Simulation summary

AuAg2S2 in I4/mmm, tetragonal
functional: PET-OMat-S (machine-learned potential)
E_f: -0.04 eV atom⁻¹

IrGe in P63/mmc
functional: SOGGA
E_f: -0.27 eV atom⁻¹
experiment: IrGe (Pnma): formation enthalpy = -66.21 kJ/mol (direct synthesis calorimetry)

CaMnAsH in P4/nmm, tetragonal
functional: SCAN+rVV10
remark: doubtful: it includes the strain energy of another functional's geometry
E_f: -0.70 eV atom⁻¹

ZrGaSn2 in I4/mmm, tetragonal
functional: r²SCAN
E_f: -0.20 eV atom⁻¹